Relaxed structures from a DFT study of K on Ga's site in Ga2O3 (R-3c)

They can include metastable forms and reference structures, such as a clean host or a free molecule. Learned potentials proposed many of the starting structures, and made any amorphous part.

A periodic cell (Ga31KO48, charge +4), relaxed in HSE06 with forces of up to 0.25 eV/Å left:
80
Lattice="-4.9855 -8.6352 0 -9.971 0 0 -4.9855 -2.8784 -8.9624" pbc="T T T"
Ga -10.117 -8.33 -8.917
Ga -14.918 -8.682 -8.733
Ga -12.323 -4.277 -8.596
Ga -7.473 -4.307 -8.561
O -17.769 -9.368 -8.133
O -11.61 -8.783 -7.859
O -14.168 -7.131 -7.89
O -9.22 -7.059 -7.861
K -9.737 -10.767 -7.845
O -14.053 -10.035 -7.815
O -16.647 -8.57 -7.76
O -11.476 -5.803 -7.808
O -9.221 -4.492 -7.786
O -6.977 -2.727 -7.792
O -6.413 -5.709 -7.68
O -14.022 -4.503 -7.576
O -11.635 -2.85 -7.634
Ga -12.411 -7.3 -7.023
Ga -9.881 -2.9 -7.001
Ga -7.58 -7.102 -6.916
Ga -14.881 -6.114 -6.47
Ga -17.311 -10.182 -6.374
Ga -10.062 -5.77 -6.392
O -14.48 -3.865 -6.368
Ga -12.399 -10.215 -6.325
O -13.461 -3.159 -5.715
O -8.239 -8.658 -5.646
O -13.208 -8.622 -5.594
O -10.958 -7.271 -5.579
O -13.23 -6.043 -5.581
O -8.305 -5.937 -5.555
O -15.7 -10.253 -5.508
O -15.968 -7.27 -5.523
O -8.499 -2.96 -5.536
O -10.739 -10.292 -5.409
O -10.759 -4.281 -5.444
Ga -9.953 -8.68 -4.798
Ga -14.928 -8.704 -4.727
Ga -12.479 -4.516 -4.684
Ga -7.791 -4.393 -4.577
Ga -12.468 -7.326 -4.226
Ga -7.491 -7.269 -4.123
Ga -10.106 -2.895 -4.125
Ga -5.154 -2.756 -3.96
O -4.206 -4.311 -3.593
O -14.218 -7.378 -3.353
O -9.248 -7.364 -3.395
O -6.791 -5.621 -3.433
O -6.535 -8.676 -3.306
O -11.798 -5.717 -3.288
O -6.881 -3.051 -3.324
O -11.843 -3.022 -3.326
O -9.296 -1.351 -3.286
O -4.242 -1.302 -3.306
O -11.561 -8.654 -3.229
O -9.114 -4.299 -3.223
Ga -5.044 -5.762 -2.723
Ga -10.011 -5.82 -2.575
Ga -7.581 -1.45 -2.481
Ga -2.544 -1.421 -2.437
Ga -9.978 -8.659 -1.952
Ga -15.058 -8.637 -1.951
Ga -12.467 -4.233 -1.921
Ga -7.571 -4.274 -1.816
O -13.591 -5.64 -1.335
O -5.792 -4.268 -1.212
O -8.283 -8.771 -1.118
O -10.723 -7.056 -1.146
O -5.764 -7.012 -1.114
O -8.467 -5.785 -1.126
O -10.791 -4.481 -1.086
O -3.252 -2.736 -1.066
O -6.017 -1.407 -1.087
O -13.336 -8.74 -1.022
Ga -12.521 -7.123 -0.974
O -8.293 -2.683 -0.988
O -10.962 -1.425 -0.99
Ga -10.049 -2.94 -0.331
Ga -4.974 -2.767 -0.255
Ga -7.532 -7.242 -0.225

A periodic cell (Ga31KO48, charge +1, net moment 1 μB), relaxed in HSE06:
80
Lattice="-4.9855 -8.6352 0 -9.971 0 0 -4.9855 -2.8784 -8.9624" pbc="T T T"
Ga -14.952 -8.635 -8.735
Ga -9.993 -8.519 -8.716
Ga -12.343 -4.355 -8.717
Ga -7.567 -4.398 -8.716
O -8.655 -9.672 -7.875
O -9.191 -7.021 -7.852
O -11.452 -5.802 -7.855
O -14.009 -4.928 -7.872
O -9.263 -4.453 -7.853
O -7.24 -2.665 -7.873
O -14.023 -10.077 -7.79
O -11.682 -8.774 -7.835
O -16.66 -8.72 -7.789
O -14.174 -7.105 -7.793
O -6.494 -5.734 -7.835
O -11.724 -2.761 -7.835
K -4.987 -2.874 -7.52
Ga -12.428 -7.208 -6.985
Ga -7.484 -7.163 -6.983
Ga -9.994 -2.907 -6.981
Ga -9.969 -5.76 -6.424
Ga -17.422 -10.102 -6.302
Ga -12.453 -10.045 -6.301
Ga -14.987 -5.769 -6.303
O -15.69 -10.206 -5.57
O -13.231 -8.495 -5.572
O -8.215 -8.498 -5.565
O -15.942 -7.216 -5.568
O -10.948 -7.191 -5.59
O -13.215 -5.911 -5.567
O -8.239 -5.893 -5.592
O -10.72 -4.199 -5.592
O -8.476 -2.874 -5.563
O -10.773 -10.136 -5.522
O -5.778 -4.269 -5.524
O -13.357 -2.876 -5.524
Ga -14.954 -8.638 -4.755
Ga -9.968 -8.629 -4.776
Ga -12.454 -4.326 -4.777
Ga -7.483 -4.325 -4.775
Ga -4.983 -2.881 -4.346
Ga -12.466 -7.188 -4.168
Ga -7.48 -7.207 -4.167
Ga -9.957 -2.879 -4.165
O -9.224 -7.319 -3.368
O -11.694 -5.619 -3.368
O -8.986 -4.334 -3.367
O -3.988 -4.297 -3.378
O -6.705 -3.031 -3.377
O -4.252 -1.31 -3.378
O -11.521 -8.606 -3.293
O -6.487 -8.639 -3.335
O -14.201 -7.33 -3.334
O -6.724 -5.679 -3.291
O -11.656 -2.985 -3.291
O -9.213 -1.302 -3.334
Ga -9.968 -5.758 -2.589
Ga -4.949 -5.727 -2.583
Ga -7.465 -1.485 -2.583
Ga -2.533 -1.427 -2.582
Ga -14.953 -8.637 -1.958
Ga -9.976 -8.65 -1.986
Ga -12.468 -4.305 -1.986
Ga -7.46 -4.32 -1.985
O -8.252 -8.76 -1.189
O -13.422 -5.745 -1.187
O -8.23 -2.775 -1.188
O -10.709 -7.067 -1.118
O -8.466 -5.748 -1.117
O -10.728 -4.465 -1.12
O -5.726 -4.446 -1.139
O -3.256 -2.746 -1.137
O -5.964 -1.454 -1.139
O -13.269 -8.793 -1.016
O -5.69 -7.106 -1.013
O -10.942 -1.381 -1.012
Ga -12.431 -7.212 -0.399
Ga -7.477 -7.167 -0.398
Ga -9.995 -2.899 -0.397
Ga -4.982 -2.881 -0.312

A periodic cell (Ga31KO48, charge +3, net moment 1 μB), relaxed in DD-RSH-CAM with forces of up to 0.19 eV/Å left:
80
Lattice="-4.9855 -8.6352 0 -9.971 0 0 -4.9855 -2.8784 -8.9624" pbc="T T T"
Ga -10.135 -8.377 -8.894
Ga -14.915 -8.689 -8.734
Ga -12.298 -4.283 -8.694
Ga -7.481 -4.34 -8.569
O -17.728 -9.43 -7.956
O -14.179 -7.134 -7.874
O -9.28 -7.068 -7.861
O -14.204 -4.48 -7.916
O -14.07 -10.052 -7.807
O -11.644 -8.782 -7.846
O -16.678 -8.494 -7.815
O -11.513 -5.792 -7.832
O -6.507 -5.816 -7.78
O -9.249 -4.495 -7.807
O -6.985 -2.747 -7.789
K -9.715 -10.791 -7.607
O -11.683 -2.922 -7.623
Ga -12.409 -7.28 -7.003
Ga -9.935 -2.902 -6.997
Ga -7.644 -7.104 -6.922
O -14.793 -4.37 -6.771
Ga -14.936 -6.238 -6.433
Ga -10.072 -5.724 -6.405
Ga -12.442 -10.19 -6.338
Ga -17.371 -10.217 -6.167
O -13.221 -8.571 -5.588
O -8.252 -8.547 -5.579
O -10.972 -7.208 -5.584
O -13.246 -5.995 -5.597
O -8.298 -5.881 -5.573
O -15.669 -10.22 -5.513
O -15.989 -7.313 -5.477
O -10.763 -4.241 -5.457
O -8.51 -2.944 -5.543
O -10.791 -10.186 -5.422
O -13.409 -2.868 -5.407
Ga -10 -8.613 -4.757
Ga -12.529 -4.393 -4.765
Ga -14.911 -8.704 -4.676
Ga -7.746 -4.363 -4.583
Ga -12.48 -7.239 -4.209
Ga -4.943 -2.73 -4.157
Ga -7.503 -7.282 -4.117
Ga -10.078 -2.888 -4.129
O -4.124 -4.322 -3.488
O -9.254 -7.314 -3.362
O -6.77 -5.641 -3.417
O -6.745 -3.074 -3.427
O -6.509 -8.664 -3.269
O -11.546 -8.613 -3.261
O -14.209 -7.358 -3.327
O -11.786 -5.656 -3.324
O -9.242 -1.342 -3.291
O -4.233 -1.249 -3.29
O -9.069 -4.299 -3.244
O -11.745 -2.991 -3.244
Ga -5.023 -5.751 -2.675
Ga -10.031 -5.777 -2.56
Ga -7.49 -1.498 -2.586
Ga -2.527 -1.426 -2.429
Ga -9.96 -8.644 -1.959
Ga -12.483 -4.261 -1.972
Ga -15.018 -8.653 -1.914
Ga -7.541 -4.311 -1.862
O -13.547 -5.678 -1.243
O -5.783 -4.323 -1.211
O -8.275 -8.776 -1.107
O -10.732 -7.067 -1.123
O -8.45 -5.794 -1.104
O -10.758 -4.508 -1.125
O -3.26 -2.753 -1.083
O -8.256 -2.717 -1.083
O -5.99 -1.43 -1.136
O -13.303 -8.755 -1.012
O -5.732 -7.046 -1.047
O -10.956 -1.437 -1.001
Ga -12.51 -7.148 -0.803
Ga -10.03 -2.962 -0.375
Ga -4.966 -2.803 -0.28
Ga -7.523 -7.263 -0.209

A periodic cell (Ga31KO48, charge +2), relaxed in DD-RSH-CAM with forces of up to 0.24 eV/Å left:
80
Lattice="-4.9855 -8.6352 0 -9.971 0 0 -4.9855 -2.8784 -8.9624" pbc="T T T"
O -18.93 -11.387 -8.917
Ga -10.075 -8.6 -8.792
Ga -12.092 -4.354 -8.683
Ga -7.521 -4.291 -8.668
Ga -14.863 -8.551 -8.588
O -18.82 -10.188 -8.206
O -9.209 -7.13 -7.869
O -7.033 -2.684 -7.906
O -14.059 -10.005 -7.776
O -11.688 -8.764 -7.818
O -16.639 -8.73 -7.826
O -14.2 -6.924 -7.782
O -11.449 -5.814 -7.779
O -6.418 -5.69 -7.779
O -9.243 -4.5 -7.831
O -11.661 -2.789 -7.797
K -5.014 -3.405 -7.119
Ga -12.451 -7.234 -6.965
Ga -7.518 -7.227 -7.005
Ga -9.901 -2.894 -6.977
Ga -12.416 -10.138 -6.427
Ga -9.987 -5.793 -6.385
Ga -17.388 -10.203 -6.299
Ga -15.047 -5.972 -6.153
O -8.293 -8.632 -5.705
O -13.222 -8.529 -5.591
O -16.027 -7.375 -5.554
O -10.973 -7.233 -5.565
O -8.254 -5.974 -5.592
O -13.244 -5.885 -5.613
O -15.674 -10.27 -5.549
O -10.705 -4.238 -5.547
O -8.461 -2.933 -5.546
O -10.819 -10.241 -5.45
O -13.332 -2.911 -5.444
O -5.773 -4.487 -5.268
Ga -14.921 -8.724 -4.776
Ga -9.989 -8.704 -4.815
Ga -12.432 -4.365 -4.73
Ga -7.534 -4.403 -4.702
Ga -4.992 -2.928 -4.257
Ga -7.523 -7.256 -4.157
Ga -12.472 -7.229 -4.167
Ga -9.978 -2.92 -4.159
O -6.559 -8.711 -3.374
O -9.253 -7.36 -3.399
O -14.262 -7.321 -3.418
O -11.72 -5.655 -3.351
O -4.285 -1.339 -3.364
O -6.816 -5.723 -3.262
O -9.01 -4.327 -3.273
O -4.001 -4.312 -3.32
O -6.76 -3.094 -3.278
O -11.669 -3.01 -3.272
O -9.225 -1.314 -3.297
O -11.578 -8.637 -3.244
Ga -5.021 -5.74 -2.611
Ga -7.469 -1.53 -2.631
Ga -9.98 -5.793 -2.529
Ga -2.581 -1.47 -2.547
Ga -15.133 -8.599 -2.058
Ga -9.975 -8.653 -2.004
Ga -12.482 -4.282 -1.994
Ga -7.479 -4.343 -1.918
O -8.27 -8.776 -1.189
O -10.639 -7.055 -1.156
O -5.792 -7.04 -1.156
O -13.26 -8.369 -1.143
O -13.457 -5.652 -1.148
O -10.755 -4.487 -1.093
O -5.76 -4.416 -1.114
O -3.204 -2.732 -1.093
O -5.923 -1.475 -1.144
O -8.463 -5.701 -1.034
O -10.907 -1.394 -1.024
O -8.27 -2.511 -0.924
Ga -12.256 -6.829 -0.358
Ga -10.068 -2.943 -0.357
Ga -7.548 -7.225 -0.285
Ga -4.887 -2.935 -0.284

A periodic cell (Ga31KO48, charge -2), relaxed in DD-RSH-CAM:
80
Lattice="-4.9855 -8.6352 0 -9.971 0 0 -4.9855 -2.8784 -8.9624" pbc="T T T"
Ga -14.954 -8.637 -8.665
Ga -9.969 -8.58 -8.676
Ga -12.411 -4.345 -8.677
Ga -7.523 -4.347 -8.676
O -8.751 -9.718 -7.903
O -14.003 -4.834 -7.902
O -7.147 -2.722 -7.902
O -14.085 -10.032 -7.813
O -11.689 -8.771 -7.832
O -16.597 -8.688 -7.813
O -14.18 -7.186 -7.812
O -9.187 -7.014 -7.846
O -11.447 -5.806 -7.849
O -6.492 -5.741 -7.833
O -9.268 -4.45 -7.846
O -11.72 -2.756 -7.833
K -4.982 -2.882 -7.409
Ga -12.471 -7.217 -7.016
Ga -7.452 -7.195 -7.015
Ga -9.981 -2.86 -7.015
Ga -17.478 -10.065 -6.427
Ga -12.456 -10.109 -6.427
Ga -9.968 -5.759 -6.437
Ga -14.929 -5.739 -6.428
O -15.724 -10.203 -5.576
O -13.215 -8.525 -5.576
O -8.223 -8.48 -5.568
O -15.924 -7.189 -5.575
O -10.943 -7.196 -5.595
O -13.196 -5.914 -5.569
O -8.236 -5.885 -5.596
O -10.727 -4.199 -5.597
O -8.487 -2.888 -5.567
O -10.82 -10.133 -5.474
O -5.756 -4.312 -5.474
O -13.33 -2.836 -5.473
Ga -14.954 -8.638 -4.788
Ga -9.977 -8.633 -4.769
Ga -12.453 -4.315 -4.769
Ga -7.475 -4.33 -4.768
Ga -4.983 -2.881 -4.348
Ga -12.466 -7.195 -4.189
Ga -7.475 -7.204 -4.19
Ga -9.963 -2.877 -4.189
O -6.49 -8.637 -3.35
O -9.228 -7.311 -3.375
O -11.684 -5.62 -3.376
O -8.991 -4.341 -3.377
O -3.984 -4.298 -3.368
O -6.707 -3.032 -3.367
O -4.253 -1.305 -3.367
O -11.519 -8.61 -3.298
O -14.199 -7.328 -3.349
O -6.723 -5.674 -3.297
O -11.661 -2.986 -3.296
O -9.214 -1.305 -3.35
Ga -7.476 -1.481 -2.55
Ga -9.968 -5.758 -2.531
Ga -4.947 -5.738 -2.55
Ga -2.524 -1.42 -2.55
Ga -10.004 -8.64 -1.976
Ga -7.455 -4.351 -1.976
Ga -12.444 -4.287 -1.976
Ga -14.953 -8.638 -1.94
O -8.281 -8.77 -1.209
O -13.417 -5.714 -1.209
O -8.207 -2.797 -1.213
O -13.24 -8.768 -1.068
O -10.743 -7.063 -1.131
O -5.728 -7.093 -1.069
O -8.454 -5.779 -1.13
O -5.721 -4.454 -1.116
O -10.707 -4.439 -1.131
O -3.251 -2.737 -1.115
O -5.974 -1.454 -1.115
O -10.936 -1.421 -1.067
Ga -7.522 -7.229 -0.293
Ga -12.464 -7.141 -0.293
Ga -9.916 -2.906 -0.294
Ga -4.982 -2.881 -0.287

A periodic cell (Ga31KO48, charge -1, net moment 1 μB), relaxed in DD-RSH-CAM:
80
Lattice="-4.9855 -8.6352 0 -9.971 0 0 -4.9855 -2.8784 -8.9624" pbc="T T T"
Ga -12.318 -4.343 -8.751
Ga -14.95 -8.615 -8.687
Ga -9.971 -8.592 -8.668
Ga -7.536 -4.33 -8.661
O -8.759 -9.737 -7.884
O -11.448 -5.791 -7.854
O -13.969 -4.947 -7.882
O -7.12 -2.708 -7.894
O -14.078 -9.998 -7.814
O -11.69 -8.757 -7.827
O -16.585 -8.674 -7.822
O -14.147 -7.065 -7.804
O -9.193 -7.013 -7.849
O -6.473 -5.736 -7.832
O -9.271 -4.437 -7.846
O -11.721 -2.77 -7.84
K -4.933 -2.983 -7.471
Ga -12.426 -7.214 -6.978
Ga -7.47 -7.201 -7.022
Ga -9.979 -2.838 -7.012
Ga -17.494 -10.071 -6.412
Ga -12.44 -10.111 -6.428
Ga -9.959 -5.742 -6.436
Ga -14.99 -5.799 -6.314
O -15.735 -10.211 -5.583
O -13.217 -8.521 -5.581
O -8.229 -8.481 -5.569
O -15.94 -7.229 -5.557
O -10.944 -7.184 -5.594
O -13.218 -5.913 -5.558
O -8.23 -5.888 -5.602
O -10.729 -4.201 -5.59
O -8.491 -2.883 -5.571
O -10.798 -10.147 -5.502
O -5.768 -4.313 -5.48
O -13.34 -2.859 -5.489
Ga -14.951 -8.668 -4.774
Ga -9.981 -8.64 -4.781
Ga -12.455 -4.32 -4.764
Ga -7.49 -4.328 -4.763
Ga -4.983 -2.882 -4.353
Ga -12.476 -7.198 -4.174
Ga -7.484 -7.215 -4.178
Ga -9.975 -2.889 -4.197
O -9.234 -7.316 -3.375
O -11.695 -5.622 -3.374
O -8.999 -4.34 -3.369
O -3.996 -4.302 -3.364
O -6.717 -3.038 -3.374
O -9.223 -1.313 -3.351
O -4.257 -1.307 -3.376
O -11.525 -8.616 -3.304
O -6.494 -8.647 -3.34
O -14.205 -7.333 -3.338
O -6.732 -5.68 -3.297
O -11.665 -2.986 -3.287
Ga -7.48 -1.487 -2.585
Ga -2.54 -1.421 -2.554
Ga -9.975 -5.767 -2.546
Ga -4.962 -5.74 -2.536
Ga -9.999 -8.634 -1.985
Ga -12.47 -4.299 -1.988
Ga -7.459 -4.348 -1.973
Ga -14.953 -8.623 -1.948
O -8.279 -8.769 -1.201
O -13.426 -5.722 -1.197
O -8.226 -2.783 -1.2
O -10.747 -7.067 -1.134
O -5.733 -7.09 -1.064
O -8.466 -5.762 -1.114
O -10.723 -4.453 -1.137
O -5.729 -4.454 -1.116
O -3.234 -2.737 -1.11
O -5.951 -1.474 -1.146
O -13.246 -8.786 -1.035
O -10.923 -1.399 -1.045
Ga -9.992 -2.906 -0.395
Ga -7.524 -7.221 -0.289
Ga -12.461 -7.135 -0.281
Ga -4.957 -2.9 -0.294

A periodic cell (Ga31KO48, net moment 2 μB), relaxed in DD-RSH-CAM:
80
Lattice="-4.9855 -8.6352 0 -9.971 0 0 -4.9855 -2.8784 -8.9624" pbc="T T T"
Ga -7.554 -4.443 -8.752
Ga -14.957 -8.659 -8.698
Ga -10.013 -8.5 -8.74
Ga -12.427 -4.354 -8.653
O -8.691 -9.668 -7.878
O -9.194 -7.029 -7.852
O -14.044 -4.809 -7.885
O -9.252 -4.466 -7.857
O -7.225 -2.714 -7.868
O -14.003 -10.118 -7.814
O -11.685 -8.786 -7.833
O -16.696 -8.743 -7.81
O -14.208 -7.223 -7.811
O -11.455 -5.811 -7.849
O -6.511 -5.751 -7.837
O -11.722 -2.749 -7.825
K -5.017 -2.804 -7.488
Ga -12.484 -7.211 -7.021
Ga -7.465 -7.174 -6.981
Ga -9.986 -2.913 -6.995
Ga -9.979 -5.776 -6.431
Ga -14.934 -5.721 -6.417
Ga -17.395 -10.097 -6.319
Ga -12.473 -10.038 -6.301
O -15.672 -10.192 -5.567
O -13.23 -8.496 -5.557
O -8.21 -8.503 -5.562
O -15.93 -7.185 -5.581
O -10.948 -7.202 -5.592
O -13.198 -5.915 -5.576
O -8.243 -5.897 -5.594
O -10.717 -4.197 -5.601
O -8.472 -2.88 -5.564
O -10.799 -10.125 -5.494
O -5.767 -4.275 -5.516
O -13.343 -2.85 -5.504
Ga -14.957 -8.607 -4.755
Ga -9.966 -8.624 -4.761
Ga -12.452 -4.323 -4.778
Ga -7.472 -4.33 -4.78
Ga -4.985 -2.882 -4.356
Ga -12.456 -7.188 -4.184
Ga -7.472 -7.197 -4.183
Ga -9.947 -2.87 -4.167
O -9.218 -7.317 -3.367
O -11.683 -5.619 -3.367
O -8.981 -4.335 -3.379
O -3.974 -4.298 -3.386
O -6.701 -3.028 -3.373
O -4.251 -1.306 -3.369
O -11.517 -8.604 -3.283
O -6.484 -8.631 -3.338
O -14.196 -7.327 -3.335
O -6.713 -5.674 -3.297
O -11.654 -2.984 -3.302
O -9.206 -1.297 -3.329
Ga -9.959 -5.751 -2.561
Ga -4.935 -5.724 -2.594
Ga -2.523 -1.426 -2.579
Ga -7.461 -1.484 -2.544
Ga -9.982 -8.656 -1.983
Ga -12.443 -4.302 -1.982
Ga -7.461 -4.324 -1.999
Ga -14.956 -8.652 -1.946
O -8.254 -8.771 -1.187
O -13.427 -5.739 -1.19
O -8.21 -2.784 -1.197
O -10.701 -7.066 -1.113
O -8.457 -5.76 -1.142
O -10.717 -4.456 -1.117
O -5.726 -4.441 -1.145
O -3.277 -2.756 -1.146
O -5.983 -1.435 -1.107
O -13.264 -8.762 -1.032
O -5.709 -7.115 -1.005
O -10.949 -1.416 -1.031
Ga -12.421 -7.199 -0.388
Ga -7.504 -7.174 -0.381
Ga -9.919 -2.916 -0.288
Ga -5.012 -2.863 -0.299

A periodic cell (Ga31KO48, charge +4), relaxed in DD-RSH-CAM with forces of up to 0.38 eV/Å left:
80
Lattice="-4.9855 -8.6352 0 -9.971 0 0 -4.9855 -2.8784 -8.9624" pbc="T T T"
Ga -10.173 -8.339 -8.925
Ga -12.235 -4.323 -8.761
Ga -14.901 -8.676 -8.741
Ga -7.459 -4.318 -8.544
O -17.572 -9.454 -7.945
O -11.665 -8.766 -7.861
O -16.662 -8.385 -7.91
O -14.176 -7.063 -7.917
O -9.269 -7.084 -7.864
O -14.094 -10.058 -7.81
O -11.496 -5.808 -7.842
O -9.237 -4.498 -7.8
O -14.201 -4.247 -7.796
O -6.97 -2.72 -7.786
K -9.743 -10.575 -7.597
O -6.435 -5.736 -7.643
O -11.737 -3.013 -7.586
Ga -12.412 -7.272 -7.015
Ga -9.958 -2.914 -7
Ga -7.648 -7.117 -6.895
O -14.756 -4.168 -6.733
Ga -14.954 -6.261 -6.426
Ga -10.084 -5.737 -6.403
Ga -12.465 -10.194 -6.326
Ga -17.388 -10.265 -6.166
O -13.252 -8.569 -5.602
O -8.269 -8.599 -5.596
O -10.995 -7.217 -5.583
O -13.286 -5.986 -5.621
O -8.325 -5.914 -5.559
O -15.695 -10.249 -5.521
O -16.006 -7.345 -5.47
O -13.5 -2.967 -5.473
O -8.526 -2.96 -5.547
O -10.816 -10.197 -5.398
O -10.775 -4.265 -5.441
Ga -10.008 -8.623 -4.759
Ga -14.932 -8.733 -4.669
Ga -12.531 -4.429 -4.738
Ga -7.765 -4.384 -4.597
Ga -12.494 -7.263 -4.213
Ga -7.499 -7.297 -4.1
Ga -10.085 -2.911 -4.135
Ga -4.988 -2.746 -4.112
O -4.123 -4.326 -3.467
O -9.25 -7.335 -3.365
O -6.77 -5.646 -3.427
O -6.771 -3.085 -3.425
O -6.506 -8.684 -3.255
O -11.546 -8.623 -3.265
O -14.212 -7.372 -3.325
O -11.803 -5.679 -3.324
O -11.774 -2.996 -3.275
O -9.253 -1.361 -3.294
O -4.222 -1.273 -3.3
O -9.075 -4.31 -3.243
Ga -5.025 -5.767 -2.675
Ga -10.036 -5.797 -2.573
Ga -7.498 -1.494 -2.614
Ga -2.529 -1.438 -2.427
Ga -9.943 -8.645 -1.965
Ga -12.495 -4.277 -1.971
Ga -15.006 -8.647 -1.905
Ga -7.532 -4.319 -1.889
O -13.551 -5.689 -1.223
O -10.756 -4.505 -1.162
O -5.772 -4.296 -1.24
O -5.943 -1.446 -1.159
O -8.255 -8.79 -1.102
O -10.717 -7.07 -1.135
O -5.741 -7.035 -1.062
O -8.447 -5.787 -1.107
O -8.235 -2.705 -1.072
O -13.287 -8.763 -1.008
O -3.201 -2.756 -1.05
O -10.902 -1.441 -0.94
Ga -12.495 -7.149 -0.808
Ga -10.001 -2.995 -0.445
Ga -4.917 -2.808 -0.278
Ga -7.53 -7.255 -0.217

A periodic cell (Ga31KO48, charge +4, net moment 2 μB), relaxed in DD-RSH-CAM with forces of up to 0.47 eV/Å left:
80
Lattice="-4.9855 -8.6352 0 -9.971 0 0 -4.9855 -2.8784 -8.9624" pbc="T T T"
Ga -10.172 -8.344 -8.931
Ga -14.898 -8.695 -8.76
Ga -12.213 -4.29 -8.752
Ga -7.453 -4.326 -8.543
O -17.577 -9.444 -7.944
O -11.658 -8.765 -7.864
O -16.652 -8.398 -7.895
O -14.163 -7.086 -7.947
O -9.285 -7.082 -7.868
O -14.07 -10.054 -7.81
O -11.503 -5.793 -7.837
O -9.228 -4.501 -7.801
O -14.222 -4.334 -7.78
O -6.949 -2.731 -7.779
O -6.443 -5.774 -7.655
K -9.725 -10.573 -7.57
O -11.694 -2.984 -7.592
Ga -12.405 -7.27 -7.02
Ga -9.935 -2.91 -7.001
Ga -7.671 -7.124 -6.902
O -14.756 -4.221 -6.721
Ga -14.968 -6.369 -6.457
Ga -10.086 -5.727 -6.402
Ga -12.467 -10.189 -6.33
Ga -17.363 -10.24 -6.156
O -13.256 -8.558 -5.605
O -8.28 -8.574 -5.6
O -11.005 -7.207 -5.585
O -13.321 -5.973 -5.643
O -8.324 -5.909 -5.562
O -15.669 -10.243 -5.513
O -16.018 -7.379 -5.454
O -8.52 -2.959 -5.548
O -10.825 -10.187 -5.396
O -10.776 -4.261 -5.441
O -13.45 -2.888 -5.427
Ga -10.016 -8.614 -4.756
Ga -12.541 -4.4 -4.755
Ga -14.925 -8.737 -4.647
Ga -7.76 -4.385 -4.597
Ga -12.499 -7.255 -4.219
Ga -7.506 -7.299 -4.097
Ga -10.087 -2.909 -4.134
Ga -4.968 -2.729 -4.119
O -4.123 -4.319 -3.475
O -9.261 -7.329 -3.37
O -6.769 -5.649 -3.432
O -6.763 -3.085 -3.425
O -11.558 -8.615 -3.26
O -14.21 -7.375 -3.322
O -11.812 -5.672 -3.341
O -11.76 -2.994 -3.257
O -9.251 -1.359 -3.278
O -4.227 -1.255 -3.286
O -6.51 -8.682 -3.245
O -9.07 -4.305 -3.244
Ga -5.026 -5.767 -2.688
Ga -10.045 -5.788 -2.587
Ga -7.489 -1.501 -2.614
Ga -2.529 -1.438 -2.42
Ga -9.942 -8.638 -1.959
Ga -12.503 -4.274 -1.985
Ga -15.015 -8.651 -1.894
Ga -7.533 -4.316 -1.885
O -13.556 -5.685 -1.234
O -10.766 -4.518 -1.174
O -5.777 -4.294 -1.237
O -5.946 -1.442 -1.162
O -8.259 -8.786 -1.096
O -10.726 -7.068 -1.138
O -5.742 -7.037 -1.06
O -8.446 -5.795 -1.117
O -3.21 -2.76 -1.054
O -8.239 -2.7 -1.07
O -13.305 -8.757 -0.965
O -10.922 -1.449 -0.953
Ga -12.505 -7.142 -0.806
Ga -10.013 -3.004 -0.48
Ga -4.918 -2.799 -0.279
Ga -7.522 -7.263 -0.212

A periodic cell (Ga31KO48, charge +1, net moment 1 μB), relaxed in DD-RSH-CAM:
80
Lattice="-4.9855 -8.6352 0 -9.971 0 0 -4.9855 -2.8784 -8.9624" pbc="T T T"
Ga -14.952 -8.637 -8.684
Ga -10.043 -8.511 -8.744
Ga -7.548 -4.447 -8.744
Ga -12.312 -4.314 -8.743
O -8.729 -9.682 -7.864
O -9.203 -7.034 -7.86
O -11.456 -5.784 -7.863
O -13.978 -4.859 -7.86
O -9.245 -4.457 -7.86
O -7.192 -2.724 -7.863
O -13.998 -10.079 -7.816
O -11.703 -8.769 -7.828
O -16.678 -8.74 -7.818
O -14.184 -7.087 -7.82
O -6.487 -5.755 -7.827
O -11.708 -2.744 -7.828
K -4.987 -2.876 -7.48
Ga -12.448 -7.197 -6.999
Ga -7.483 -7.185 -6.997
Ga -9.974 -2.894 -6.996
Ga -9.968 -5.76 -6.429
Ga -17.392 -10.091 -6.306
Ga -12.479 -10.024 -6.305
Ga -14.993 -5.8 -6.307
O -15.674 -10.2 -5.561
O -13.243 -8.483 -5.562
O -8.218 -8.503 -5.572
O -15.946 -7.233 -5.561
O -10.954 -7.19 -5.599
O -13.218 -5.906 -5.573
O -8.237 -5.898 -5.6
O -10.716 -4.194 -5.601
O -8.471 -2.874 -5.57
O -10.796 -10.135 -5.517
O -5.766 -4.288 -5.518
O -13.345 -2.857 -5.518
Ga -9.973 -8.628 -4.782
Ga -12.451 -4.321 -4.782
Ga -7.481 -4.33 -4.779
Ga -14.954 -8.637 -4.725
Ga -4.983 -2.88 -4.358
Ga -12.466 -7.187 -4.176
Ga -7.484 -7.208 -4.176
Ga -9.956 -2.882 -4.175
O -9.225 -7.319 -3.368
O -11.694 -5.619 -3.37
O -8.986 -4.334 -3.369
O -3.982 -4.294 -3.384
O -6.707 -3.037 -3.381
O -4.258 -1.306 -3.383
O -11.525 -8.608 -3.298
O -6.487 -8.639 -3.321
O -14.203 -7.33 -3.321
O -6.721 -5.681 -3.297
O -11.656 -2.981 -3.296
O -9.213 -1.302 -3.321
Ga -9.969 -5.758 -2.562
Ga -4.946 -5.72 -2.595
Ga -7.461 -1.49 -2.593
Ga -2.54 -1.428 -2.594
Ga -9.973 -8.643 -2
Ga -12.462 -4.311 -1.999
Ga -7.467 -4.322 -1.998
Ga -14.953 -8.638 -1.931
O -8.25 -8.778 -1.182
O -13.44 -5.736 -1.181
O -8.214 -2.765 -1.181
O -10.699 -7.068 -1.122
O -8.47 -5.74 -1.12
O -10.733 -4.474 -1.122
O -5.734 -4.44 -1.148
O -3.258 -2.756 -1.146
O -5.955 -1.45 -1.146
O -13.262 -8.755 -0.988
O -5.724 -7.119 -0.985
O -10.914 -1.406 -0.984
Ga -12.412 -7.165 -0.377
Ga -7.525 -7.174 -0.377
Ga -9.963 -2.938 -0.373
Ga -4.982 -2.881 -0.308
